Calculated properties

Compound  Symmetry  System  Functional  Remark  Result  measured
ScYAlN3  P3m1  Cd substituting for Y, 1 in 4  DFT-LDA  -  lattice parameter along the a axis 3.130 Å; lattice parameter c 7.698 Å; doped-site bond distance d_avg, averaged over the 6 nearest neighbours 2.373 Å; per-atom volume change ΔV/V0 -1.087 %  -
fcc La  Fm-3m, No. 225  -  r2SCAN meta-GGA  -  lattice parameter along the a axis 5.295 Å; theoretical density 6.213 g cm⁻³; average nearest-neighbor distance 3.744 Å; mean interatomic distance between lanthanum and its 12 nearest neighbouring atoms 3.744 Å  a = 5.29 Å (fcc, 298 K), density = 6.15 g/cm³ (fcc, 293 K)
zinc-blende GaSb  -  mercury-on-gallium substitution (Hg_Ga), 1 in 16  r2SCAN meta-GGA  -  lattice parameter along the a axis 6.147 Å; doped-site bond distance d_avg, averaged over the 4 nearest neighbours 2.753 Å; per-atom volume change ΔV/V0 0.862 %  -
SrC2N2S2  C2/c, No. 15  -  DFT (PBEsol)  -  lattice parameter along the a axis 9.924 Å; b 6.518 Å; lattice parameter c 8.010 Å  a = 9.855, b = 6.629, c = 8.196 Å (diffraction, on the paper's own axes)
Fe2AlB2 (iron aluminum boride)  Cmmm, No. 65  -  DFT (PBE)  -  lattice parameter along the a axis 2.915 Å; b 11.02 Å; lattice parameter c 2.853 Å  a = 2.923, b = 11.027, c = 2.865 Å (powder XRD, on the paper's own axes)
LaCrGe3  P63/mmc  -  DFT (PBE)  -  lattice parameter along the a axis 6.214 Å; lattice parameter c 5.755 Å  a = 6.169, c = 5.752 Å (hexagonal perovskite, 5 K, neutron powder diffraction)
CdZn5 intermetallic  P-6m2, No. 187  -  r2SCAN meta-GGA  -  lattice parameter along the a axis 2.842 Å; lattice parameter c 13.34 Å  -
Ge3C  R3m, No. 160  phosphorus-on-germanium substitution (P_Ge) (site 9 of 12), 2.78% P  r2SCAN meta-GGA  -  lattice parameter along the a axis 3.641 Å; lattice parameter c 71.70 Å; doped-site bond distance d_avg, averaged over the 4 nearest neighbours 1.896 Å; per-atom volume change ΔV/V0 -0.366 %  -
Pt2Bi3Sb  R-3  -  DFT (PBEsol)  -  lattice parameter along the a axis 9.286 Å; lattice parameter c 11.85 Å; theoretical density 12.82 g cm⁻³; average nearest-neighbor distance 2.740 Å; shortest interatomic distance 2.729 Å  -
TiSn3S8 (titanium tin sulfide)  R-3m, No. 166  iodine-on-sulfur substitution (I_S) (next to 3 Sn), 12.5% I  DFT (PBEsol)  -  lattice parameter along the a axis 7.540 Å; lattice parameter c 17.39 Å; doped-site bond distance d_avg, averaged over the 3 nearest neighbours 3.017 Å; per-atom volume change ΔV/V0 7.309 %  -
beta-Si3N4  -  carbon-on-nitrogen substitution (C_N) (site 2 of 2), 12.5% C  DFT (PBEsol)  -  lattice parameter along the a axis 7.705 Å; lattice parameter c 2.949 Å; doped-site bond distance d_avg, averaged over the 3 nearest neighbours 1.799 Å; per-atom volume change ΔV/V0 2.654 %  -
Ba2SrTi3O9 (barium strontium titanium oxide)  Amm2, No. 38  nitrogen-on-oxygen substitution (N_O) (site 3 of 5), 11.1% N  DFT (PBEsol)  -  lattice parameter along the a axis 3.961 Å; b 16.99 Å; lattice parameter c 5.689 Å; doped-site bond distance d_avg, averaged over the 2 nearest neighbours 1.995 Å; per-atom volume change ΔV/V0 2.064 %  -
In6PAs5  P3m1, No. 156  carbon-on-arsenic substitution (C_As) (site 2 of 5), 1 in 20  r2SCAN meta-GGA  -  lattice parameter along the a axis 4.261 Å; lattice parameter c 20.89 Å; doped-site bond distance d_avg, averaged over the 4 nearest neighbours 2.244 Å; per-atom volume change ΔV/V0 -2.262 %  -
orthorhombic perovskite NaTaO3  Pnma, No. 62  -  DFT (PBE)  -  lattice parameter along the a axis 5.584 Å; b 7.861 Å; lattice parameter c 5.528 Å; theoretical density 6.896 g cm⁻³; average nearest-neighbor distance 2.086 Å; shortest interatomic distance 1.997 Å  a = 3.881 Å (perovskite, pseudocubic one-formula cell, on the paper's own axes), density = 7.119 g/cm³ (perovskite type, X-ray cell volume)
GeSi2N4  Cc, No. 9  chromium-on-germanium substitution (Cr_Ge), 1 in 4  DFT (PBEsol)  -  lattice parameter along the a axis 6.529 Å; b 9.351 Å; lattice parameter c 5.682 Å; doped-site bond distance d_avg, averaged over the 4 nearest neighbours 1.832 Å; per-atom volume change ΔV/V0 0.162 %  -
ZrNb3C4 (zirconium niobium carbide)  R-3m, No. 166  -  DFT (PBEsol)  -  lattice parameter along the a axis 3.181 Å; lattice parameter c 31.20 Å  -
wurtzite MgTe  P63mc  -  DFT (PBE)  -  lattice parameter along the a axis 4.607 Å; lattice parameter c 7.499 Å  a = 4.52, c = 7.33 Å (wurtzite)
SnSi7 (tin silicide)  P-43m, No. 215  -  r2SCAN meta-GGA  -  lattice parameter along the a axis 5.578 Å  -
ZrHg3 intermetallic  Pm-3m, No. 221  tin-on-zirconium substitution (Sn_Zr), 1 in 8  DFT (PBEsol)  -  lattice parameter along the a axis 4.390 Å; doped-site bond distance d_avg, averaged over the 12 nearest neighbours 3.174 Å; per-atom volume change ΔV/V0 1.450 %  -
AuBe5-type ZrNi5  -  niobium-on-zirconium substitution (Nb_Zr), 1 in 4  DFT (PBE)  -  lattice parameter along the a axis 6.676 Å; doped-site bond distance d_avg, averaged over the 16 nearest neighbours 2.763 Å; per-atom volume change ΔV/V0 -1.265 %  -
H4FeMnO4  P2/m, No. 10  copper-on-manganese substitution (Cu_Mn), 1 in 4  rVV10  not the ground state  lattice parameter along the a axis 4.583 Å; b 3.278 Å; lattice parameter c 5.784 Å; doped-site bond distance d_avg, averaged over the 6 nearest neighbours 2.234 Å; per-atom volume change ΔV/V0 -0.938 %  -
Ge3Si  C2/m, No. 12  bismuth-on-germanium substitution (Bi_Ge) (site 3 of 3), 4.17% Bi  DFT (PBEsol)  -  lattice parameter along the a axis 13.33 Å; b 4.000 Å; lattice parameter c 6.954 Å; doped-site bond distance d_avg, averaged over the 4 nearest neighbours 2.701 Å; per-atom volume change ΔV/V0 2.857 %  -
hR6-CaSi2  -  lanthanum-on-calcium substitution (La_Ca), 1 in 8  r2SCAN meta-GGA  -  lattice parameter along the a axis 3.890 Å; lattice parameter c 30.14 Å; doped-site bond distance d_avg, averaged over the 7 nearest neighbours 3.111 Å; per-atom volume change ΔV/V0 0.536 %  -
antifluorite Mg2Ge  -  tin-on-germanium substitution (Sn_Ge), 1 in 8  r2SCAN meta-GGA  -  lattice parameter along the a axis 6.405 Å; doped-site bond distance d_avg, averaged over the 8 nearest neighbours 2.836 Å; per-atom volume change ΔV/V0 2.471 %  -